Calculated properties

Mg3ZnSTe3 in R3m by PBEsol -> bulk modulus 43 GPa
Co5CuAl4 in P4/mmm, at 2.5 GPa by vdW-DF2 (remark: doubtful) -> volume 12 Å³ per atom
Mn2Fe2Ni3 in Imm2 by PBEsol (remark: doubtful) -> calculated band gap 0.0 eV
C10H8BrN3O2 in P2_1/m, under biaxial strain of +2% in the (001) plane by evGW@r²SCAN -> calculated band gap 5.8 eV
SnMoS4, 2D form, biaxially strained in plane by +3.2% by optPBE-vdW -> electron affinity 6.0 eV
elemental sulfur in I4/mmm, P = 2 GPa by optPBE-vdW -> density of states within about 0.2 eV of the Fermi level 0.338 states/eV per atom, mean Fermi velocity 8.506 10⁵ m/s
FePt3Ni4 in Immm by MS-B86bl (remark: doubtful: it includes the strain energy of another functional's geometry) -> formation energy -0.2 eV per atom
fcc cobalt metal by vdW-DF-cx -> volume 10 Å³ per atom; vs lab value: volume 11.13 Å³/atom (291 K, diffraction)
SrNi2P2 in I4/mmm, under biaxial strain of -1.2% in the (110) plane by r2SCAN -> strain normal to the (110) plane 1.187 %
NaFeClBr3 in P1 by PBEsol -> density 2.875 g/cm³, mean distance to the nearest neighbour 2.343 Å, lattice constant a 6.394 Å, lattice constant b 6.425 Å, lattice constant c 6.480 Å, mean distance from the Na site to its 4 nearest neighbours 2.844 Å
NiAg2CuSn4 in C2/m by PBEsol -> bulk modulus 88 GPa
zinc metasilicate in R32, (0001) biaxial strain, ε∥ = -1.5%, ε⊥ = 0 by PBEsol -> mean distance to the nearest neighbour 1.822 Å, shortest distance from O to its first shell of neighbours 1.774 Å, longest distance from O to its first shell of neighbours 1.926 Å